r2SCAN gives CsCu3CdF12 [R3m, rhombohedral] a max. atomic moment of 1.17 μ_B, a magnetic polarization J of 0.00 T and an energy of the lowest non-ferromagnetic order relative to the ferromagnetic state of -113 meV per magnetic atom. vdW-DF-cx gives Al2O2ClF [P21/m] an area-normalized exfoliation energy of 14.6 meV/Å². DD-r²SCANH with spin-orbit coupling predicts that Hg3S2F2 [I213, cubic] has a computed E_gap of 3.74 eV. r2SCAN gives GdMn2GeSi [I4mm, tetragonal] a max. atomic moment of 7.08 μ_B, a magnetic polarization J of 0.95 T and a Fermi-level spin polarization magnitude of 3 %. When GdMn2GeSi (alloy, tetragonal ThCr2Si2-type, I4/mmm) is measured, the saturation moment per atom is 0.98 μB (5 K, vibrating sample magnetometry). r2SCAN gives Li8SrGa [Fm-3m, cubic] an atomic volume of 25.7 Å3/atom. PBE predicts that EuGdO2Br [C2/m] has an atomic volume of 20.8 Å3/atom. r2SCAN predicts that Be4CoS5 [I-4, tetragonal] has a ρ_calc of 2.79 g/cm3, an energy relative to the most stable decomposition products of 28 meV/atom and an E_coh per atom of 4.52 eV per atom. r²SCAN+rVV10 predicts that KTa2NbO8 [Cmcm, orthorhombic] has a ρ_calc of 5.78 g/cm3 and an E_coh per atom of 6.90 eV per atom. r²SCAN+rVV10, harmonic gives RbOH·2H2O [P4mm, tetragonal] a r2SCAN frequency of the lowest optical mode at Γ (negative values denote imaginary frequencies) of 89 1/cm, a highest Γ-point phonon frequency without LO-TO splitting (r2SCAN) of 3799 1/cm, a min. cell-doubling phonon freq. (r2SCAN, imaginary as negative) of 47 1/cm, a frequency of the most unstable phonon mode from r2SCAN (negative, or 0 if all modes are stable) of 0 1/cm, a maximum phonon wavenumber at the r2SCAN level of 3800 1/cm and a mean vibrational frequency from the r²SCAN functional of 1048 1/cm. r2SCAN predicts that HfNiBe [P4/nmm, tetragonal] has a net magnetic moment μ of 0.00 μ_B/atom. r2SCAN predicts that SrTh2PN5 [I4/mcm, tetragonal] has an atomic volume of 14.2 Å3/atom. r2SCAN gives nickel(II) stannate [R-3, rhombohedral] an atomic volume of 11.1 Å3/atom. r2SCAN predicts that Co8H [P-3m1, trigonal] has a net magnetic moment μ of 1.55 μ_B/atom. r2SCAN gives Mg2Rh2Zn3Pb [P63/mmc] a modulus of rigidity (G) of 15 GPa and a Young's modulus (Y) of 41 GPa. r2SCAN gives Na2AuH3 [I-4m2, tetragonal] an atomic volume of 14.1 Å3/atom. HSE06 gives SrLu2O2F4 [Pm, monoclinic] a computed direct gap Eg^dir of 5.42 eV.